| formula | symmetry | system | theory | remark | result | experimental value |
|---|---|---|---|---|---|---|
| NiWO4 | P2/c | - | HSEsol | not the ground state | theoretical band-gap energy 3.06 eV | optical gap 3.0 eV (from a Tauc plot that assumes an indirect gap, at room temperature, by optical absorption, on a platelet of compacted powder) |
| YAlGe | Cmcm, orthorhombic | (010) facet, film 10.3 angstroms in thickness | PBEsol | - | mean distance to the closest neighbouring atom 2.807 Å; separation of the film's two opposite outermost atomic planes 8.614 Å; min. internuclear distance 2.753 Å | - |
| antiferrodistortive strontium titanate | - | (100) facet, film 5.5 angstroms in thickness | PBEsol | - | mean distance to the closest neighbouring atom 1.956 Å; separation of the film's two opposite outermost atomic planes 4.651 Å; min. internuclear distance 1.768 Å | - |
| Cu2S3O12 | R-3, rhombohedral | Cd_Cu (site 2 of 2), substitution level 1/4 | PBE+D3(BJ) | - | theoretical widest gap in the density of states around EF 4.303 eV; theoretical energy gap between occupied and unoccupied states 0.000 eV | - |
| WMo3N4 | P-6m2, hexagonal | - | PBEsol | - | unit-cell parameter a 2.833 Å; c-axis lattice parameter 11.34 Å | - |
| Li2GaAlO4 | C2/m, monoclinic | (010) facet, film 7.2 angstroms in thickness | LDA | - | electron affinity 3.62 eV | - |
| NaAlO2 (sodium aluminate) | P4_12_12, tetragonal | - | r2SCAN | - | formation energy from the elements -2.81 eV/atom | NaAlO2 (Pna21): formation enthalpy -1137.3 kJ/mol (298 K) |
| WMo2CrN4 | P-3m1 | In substituting for Cr, 1 in 4 | LDA | - | unit-cell parameter a 2.819 Å; c-axis lattice parameter 11.12 Å; mean distance between the dopant and its 6 nearest neighbours 2.198 Å; change in average atomic volume 2.916 % | - |
| CoNiAl2 | I4/mmm, tetragonal | (100) facet, film 8.1 angstroms in thickness | PBE | - | mean distance to the closest neighbouring atom 2.443 Å; separation of the film's two opposite outermost atomic planes 6.343 Å; min. internuclear distance 2.396 Å | - |
| MgZnGe2O6 | R3, rhombohedral | - | r2SCAN | - | directional harmonic mean hole mass ⟨1/mh*⟩⁻¹ 2.193 m_0 | - |
| GeSi2C2Sn | P3m1, trigonal | neutral Si_Ge (site 2 of 2), relative to the pure elements, supercell of 36 atoms | LDA | doubtful: it includes the strain energy of another functional's geometry | formation energy -0.23 eV | - |
| InAlP2 | Pmc2_1, orthorhombic | (010) facet, film 13.8 angstroms in thickness | PBEsol | - | VBM depth below vacuum 5.37 eV | - |
| Hf4AlN3 | P6_3/mmc, hexagonal | neutral V_N (site 2 of 2), relative to the pure elements, supercell of 48 atoms | PET-MAD-S 1.6 (machine-learned potential) | - | formation energy 3.49 eV | - |
| MnFe2Co | P4mm, tetragonal | (110) facet, film 3.9 angstroms in thickness | LDA | - | total magnetic moment per atom 2.73 Bohr magnetons per atom | - |
| La8O4SeS7 | Pm, monoclinic | - | vdW-DF-cx | doubtful: it includes the strain energy of another functional's geometry | mixing enthalpy with respect to Pnma La2OS2 and Pnma La2OSe2 -5.573 meV per atom | - |
| LaFe4Sb12 | Im-3 | Si substituting for Sb, 4.17% Si | PBE | doubtful | N(E) within ~0.4 eV of EF 0.444 states/eV per atom; spin polarization near EF -48.67 % | - |
| PbHgS2 | R3m, rhombohedral | - | HSE06@PBE | - | theoretical smallest direct gap 1.654 eV | - |
| rocksalt strontium oxide | - | (110) facet, film 3.6 angstroms in thickness | HSE06@PBE | - | theoretical band-gap energy 3.18 eV | bulk SrO (Fm-3m): band gap 5.8 eV |
| GeSi7 | R3, rhombohedral | Sb_Ge, substitution level 1/4 | r2SCAN | - | N(E) within ~0.4 eV of EF 0.152 states/eV per atom | - |
| FeIrAl2 | Fm-3m, cubic | - | PBEsol | - | highest spin magnetic moment among all atomic sites 0.207 μB | - |
| Ge3Si5 | R3m | Sb substituting for Ge (site 3 of 3), 1 in 12 | PET-MAD-S 1.6 (machine-learned potential) | - | ΔE_sub 0.77 eV | - |
| α-quartz SiO2 | P3121 | (0001) surface, 9.2 Å film | SCAN | doubtful: it includes the strain energy of another functional's geometry | surface energy σ 2.53 J/m² | SiO2 (quartz, P3121): mean surface energy 0.78 J/m² (powder) |
| Zr2SnPtS8 | C2/m | - | rev-vdW-DF2 | - | CBM effective mass 0.41 m_0 | - |
| Ag3NbTeS3 | R3m, rhombohedral | - | PET-OMAD-S (machine-learned potential) | - | Debye temperature ΘD from the average sound velocity 183.4 K | - |
| AsP | - | thin film exposing the (11-20) face, approximately 9 Å thick | PBE | - | VBM depth below vacuum 4.95 eV | - |
| LaAu2 | - | thin film exposing the (110) face, thickness ≈ 8 Å, In substituted for the outermost Au | PBEsol | - | N(E) within ~0.2 eV of EF 0.953 states/eV per atom | - |
| rocksalt hafnium nitride | Fm-3m, cubic | Zr_Hf, doped with 12.5% zirconium | PBE | - | N(E) within ~0.4 eV of EF 0.291 states/eV per atom | - |
| Y2Al2GeSi | Amm2, orthorhombic | (010) facet, film 8.0 angstroms in thickness | PBEsol | - | surface energy σ 1.37 J/m² | - |
| TiSn3S6Se2 | Cm | neutral S-on-Sn antisite (next to 5 S and 1 Se), 24-atom cell | GLLB-SC | - | theoretical widest gap in the density of states around EF 0.847 eV; theoretical energy gap between occupied and unoccupied states 0.847 eV | - |
| RuIrZnSn | P4mm | - | PET-MAD-S 1.6 (machine-learned potential) | - | softest optical mode frequency at q = 0 (negative if unstable) 101.8 cm⁻¹ | - |
| ScInN2 | C2/m, monoclinic | (010) facet, film 6.5 angstroms in thickness | vdW-DF2 | - | electron affinity 4.18 eV | - |
| SnGeS2 | P2_1/m, monoclinic | 2D sheet, 2-layer-thick film | rev-vdW-DF2 | - | VBM depth below vacuum 4.95 eV | - |